Computed values

BaCu2O2 in I41/amd was studied in PBEsol, where its volume per atom equals 16.1 Å³/atom. Measurements on it find a volume of 16.48 Å³/atom (diffraction).